fcc Ir [Fm-3m], at 8 GPa
functional: PBEsol
C<sub>44</sub>: 306.1 GPa
Poisson's ratio from the Hill-averaged bulk and shear moduli: 0.248
isotropic aggregate V<sub>P</sub>: 5.802 km s⁻¹
polycrystalline transverse sound velocity: 3.361 km s⁻¹
Debye temperature derived from elastic moduli: 462.7 K
lab value: Ir (Fm-3m) at ambient pressure: C44 270 GPa (0 K), longitudinal speed of sound 5.444 km/s (298 K, quasi-isotropic); Ir (cubic, Fm-3m) at ambient pressure: Debye temperature 420 K; Ir (fcc, Fm-3m) at ambient pressure: Poisson's ratio 0.26 (298 K, annealed), transverse speed of sound 3050 m/s

YRh2 [Fd-3m]
functional: PBE
average volume per atom: 17.9 Å³/atom
lab value: volume 17.49 Å³/atom (diffraction)

antifluorite Li<sub>2</sub>S
functional: PBEsol
lowest zone-centre optic mode frequency (negative when imaginary): 335.0 cm⁻¹
isotropic average of the lattice thermal conductivity tensor at room temperature: 13.28 W/mK
average lattice thermal conductivity of the isotopically pure crystal at room temperature: 13.86 W/mK

tetragonal HfZrCN [P4/mmm]
functional: PBEsol
orientationally averaged ρλ figure of merit: 11.27 10⁻¹⁶ Ω m²
ρ<sub>0λ</sub> within the basal plane: 11.73 10⁻¹⁶ Ω m²
bulk resistivity × MFP, c direction: 10.44 10⁻¹⁶ Ω m²
Poisson's ratio from the Hill-averaged bulk and shear moduli: 0.204
isotropic aggregate V<sub>P</sub>: 7.124 km s⁻¹
polycrystalline transverse sound velocity: 4.343 km s⁻¹